r²SCAN run on Hf5Ga3 (P4/mmm) finished: heat of formation = -0.36 eV/atom; vs measured: Hf5Ga3 (P63/mcm): formation enthalpy = -363.2 kJ/mol (298 K, direct synthesis calorimetry)
RPA@r2SCAN run on NaK₂SbO₄ (No. 82) (remark: doubtful: it includes the strain energy of another functional's geometry) finished: heat of formation = -1.78 eV/atom
r²SCAN run on Al₆CrTi (No. 123) (remark: doubtful) finished: heat of formation = -0.32 eV/atom
PET-MAD-S 1.6+D3(BJ) (machine-learned potential) run on AgSbF₄ (No. 123) finished: heat of formation = -1.96 eV/atom